Simulation summary

compound, space group, system, measured, theory, result
hexagonal N2 Ta1 V1, P-6, uniaxial strain ∥ [1-100]: +0.75%, -, DFT (r2SCAN), energy difference ΔE with respect to the unstrained lattice 0.680 meV atom⁻¹; axial stress under uniaxial loading (tensile positive) 3.053 GPa
monoclinic Ge3 Ir3 Pd1 Si1, Pm, -, -, DFT (PBE), mean density of states in a window of roughly ±0.2 eV centred on EF 0.320 states/eV per atom
Au2PdIn, P4/mmm, -, -, DFT (LDA), formation energy from the elements -0.28 eV atom⁻¹
wurtzite cadmium(II) telluride, -, -, "CdTe (P63mc): band gap = 1.47 eV (film, UV-Vis absorption)", HSE06@PBE, calculated minimum direct band gap 1.499 eV